Simulation summary

ordered AlAs0.75Sb0.25 (space group #25), Bi_{Sb}, 1 of 4 replaced
functional: r2SCAN meta-GGA
lattice constant a: 4.107 Å
lattice constant b: 8.227 Å
lattice constant c: 5.807 Å
mean distance from the doped site to its 4 nearest neighbours: 2.674 Å
change in volume per atom: 0.472 %

sulvanite Cu3NbS4 (space group P-43m), Ti substituting for Nb, 1 in 4
functional: DFT (PBEsol)
lattice constant a: 5.416 Å
mean distance from the doped site to its 4 nearest neighbours: 2.265 Å
change in volume per atom: -0.292 %

In3AlPSb3 (space group #38)
functional: r2SCAN meta-GGA
lattice constant a: 4.448 Å
lattice constant b: 8.911 Å
lattice constant c: 12.61 Å
density: 5.102 g/cm³
mean distance to the nearest neighbour: 2.625 Å
mean distance from Al to its 4 nearest neighbours: 2.659 Å

SrFe2As2 (strontium iron arsenide) (space group #139)
functional: DFT (PBEsol)
lattice constant a: 3.929 Å
lattice constant c: 11.27 Å
density: 6.669 g/cm³
mean distance to the nearest neighbour: 2.476 Å
shortest distance between two atoms: 2.287 Å
expt.: a = 3.92, c = 12.4 Å (tetragonal, 300 K), density = 6.098 g/cm³ (ThCr2Si2 type, single crystal, 250 K, single-crystal x-ray diffraction)

ZrV2 intermetallic (space group #141), Ta_{Zr}, 25% Ta doping, +2.4% biaxial strain in the (001) plane
functional: DFT (PBEsol)
lattice constant a: 5.253 Å
lattice constant c: 6.906 Å
mean distance from the doped site to its 16 nearest neighbours: 3.015 Å
change in volume per atom: -1.452 %

Sc3AlO6 (scandium aluminum oxide) (space group #146)
functional: DFT (PBEsol)
lattice constant a: 5.185 Å
lattice constant c: 13.78 Å

WC-type NbN (space group #187)
functional: DFT (PBEsol)
lattice constant a: 2.934 Å
lattice constant c: 2.856 Å
expt.: a = 2.95 Å (WC type, Nb-rich limit of homogeneity range)

HfZrCN (space group #123)
functional: DFT (PBEsol)
lattice constant a: 3.244 Å
lattice constant c: 4.578 Å

SnSi5C6 (space group #156), Al_{Si} (site 4 of 5), 1 of 15 replaced
functional: DFT (PBE)
lattice constant a: 3.179 Å
lattice constant c: 15.78 Å
mean distance from the doped site to its 4 nearest neighbours: 2.009 Å
change in volume per atom: 0.799 %

Pb2Si3C5 (space group #5)
functional: DFT (PBE)
lattice constant a: 10.46 Å
lattice constant b: 4.751 Å
lattice constant c: 7.418 Å
density: 7.021 g/cm³
mean distance to the nearest neighbour: 1.974 Å
β of the conventional cell: 134.2 °

skutterudite FeSb3, Cu_{Fe}, 1 of 8 replaced
functional: DFT (PBEsol)
lattice constant a: 9.053 Å
mean distance from the doped site to its 6 nearest neighbours: 2.609 Å
change in volume per atom: 0.356 %

In2AlP2As (space group #156), Se_{P} (next to 3 Al and 1 In), 1 of 8 replaced
functional: DFT (PBE)
lattice constant a: 4.195 Å
lattice constant c: 10.25 Å
mean distance from the doped site to its 4 nearest neighbours: 2.707 Å
change in volume per atom: 2.484 %

VFe intermetallic (space group #221)
functional: DFT (PBE)
lattice constant a: 2.879 Å
density: 7.432 g/cm³
mean distance to the nearest neighbour: 2.493 Å
shortest distance between two atoms: 2.493 Å
expt.: a = 2.91 Å (CsCl type)

ZrP2O7 (space group #205)
functional: DFT (PBE)
lattice constant a: 8.524 Å
expt.: a = 8.22 Å (K6_1 type)

Y4P2S3 (space group #187), Cl_{S}, 1 of 9 replaced
functional: DFT-LDA
lattice constant a: 8.058 Å
lattice constant c: 3.728 Å
mean distance from the doped site to its 4 nearest neighbours: 2.668 Å
change in volume per atom: -0.435 %

MoS2, Nb substituting for Mo in a sheet, 1 in 12
functional: DFT (PBE)
lattice constant a: 3.204 Å
height between the outermost atoms: 3.139 Å
mean distance from the doped site to its 6 nearest neighbours: 2.460 Å
change in area per atom: 1.204 %

Cr3Si (space group Pm-3n)
functional: r2SCAN meta-GGA
lattice constant a: 4.472 Å
expt.: a = 4.56 Å (cubic)

cubic perovskite BaSnO3, Sb_{Sn}, 1 of 7 replaced
functional: DFT (PBEsol)
lattice constant a: 4.152 Å
mean distance from the doped site to its 6 nearest neighbours: 2.034 Å
change in volume per atom: 1.275 %

Si2CGe (space group #160)
functional: DFT-LDA
lattice constant a: 3.377 Å
lattice constant c: 35.56 Å

Hf2TiVN4 (hafnium titanium vanadium nitride) (space group #10), Sn_{V}, 1 of 4 replaced
functional: DFT (PBE)
lattice constant a: 5.342 Å
lattice constant b: 3.157 Å
lattice constant c: 5.488 Å
mean distance from the doped site to its 6 nearest neighbours: 2.214 Å
change in volume per atom: 2.518 %

Bi3SbSe3Te3, Ti_{Bi} (site 1 of 3) in a sheet, 1 of 6 replaced
functional: DFT (PBEsol)
lattice constant a: 4.187 Å
lattice constant b: 7.233 Å
height between the outermost atoms: 7.341 Å
mean distance from the doped site to its 6 nearest neighbours: 2.728 Å
change in area per atom: -0.610 %

BiTeI (space group P3m1)
functional: r2SCAN+D3(BJ)
lattice constant a: 4.362 Å
lattice constant c: 7.017 Å
expt.: a = 4.31, c = 6.83 Å (CdI2 type (C6))

Ni3Cd2Sn2 intermetallic (space group #12), In_{Sn}, 10% In doping
functional: DFT (PBE)
lattice constant a: 12.16 Å
lattice constant b: 4.245 Å
lattice constant c: 5.143 Å
mean distance from the doped site to its 5 nearest neighbours: 2.697 Å
change in volume per atom: -0.027 %

ordered GaP0.4As0.6 (space group #8)
functional: r2SCAN meta-GGA
lattice constant a: 6.832 Å
lattice constant b: 19.72 Å
lattice constant c: 3.946 Å

CoNi3Si8 (cobalt nickel silicide) (space group #69)
functional: DFT (PBE)
lattice constant a: 7.637 Å
lattice constant b: 7.637 Å
lattice constant c: 10.84 Å

ThGa intermetallic (space group #62)
functional: r2SCAN meta-GGA
lattice constant a: 16.43 Å
lattice constant b: 4.126 Å
lattice constant c: 6.071 Å
expt.: a = 16.346, b = 4.136, c = 6.053 Å (diffraction, on the paper's own axes)

ScZnInO4 (space group R3m)
functional: r2SCAN meta-GGA
lattice constant a: 3.412 Å
lattice constant c: 26.45 Å

VHf2NbC4 (vanadium hafnium niobium carbide) (space group #47), N_{C} (next to 4 Hf and 2 V), 25% N doping
functional: r2SCAN meta-GGA
lattice constant a: 3.149 Å
lattice constant b: 4.508 Å
lattice constant c: 6.287 Å
mean distance from the doped site to its 6 nearest neighbours: 2.221 Å
change in volume per atom: -1.432 %

Li3Ag3Sn2 intermetallic (space group #25), Sb_{Sn} (site 1 of 2), 1 of 8 replaced
functional: DFT (PBE)
lattice constant a: 4.781 Å
lattice constant b: 6.148 Å
lattice constant c: 5.019 Å
mean distance from the doped site to its 12 nearest neighbours: 2.975 Å
change in volume per atom: 0.300 %

BaPbTi2O6 (barium lead titanium oxide) (space group #107), Sb_{Pb}, 1 of 4 replaced
functional: DFT (PBEsol)
lattice constant a: 5.569 Å
lattice constant c: 8.233 Å
mean distance from the doped site to its 8 nearest neighbours: 2.557 Å
change in volume per atom: 0.646 %

LaYO3 (lanthanum yttrium oxide) (space group #155), Sr_{Y}, 1 of 6 replaced
functional: r2SCAN meta-GGA
lattice constant a: 6.058 Å
lattice constant c: 15.39 Å
mean distance from the doped site to its 6 nearest neighbours: 2.536 Å
change in volume per atom: 1.692 %

YScTa2O8 (yttrium scandium tantalum oxide) (space group #3)
functional: DFT-LDA
lattice constant a: 4.964 Å
lattice constant b: 5.481 Å
lattice constant c: 5.129 Å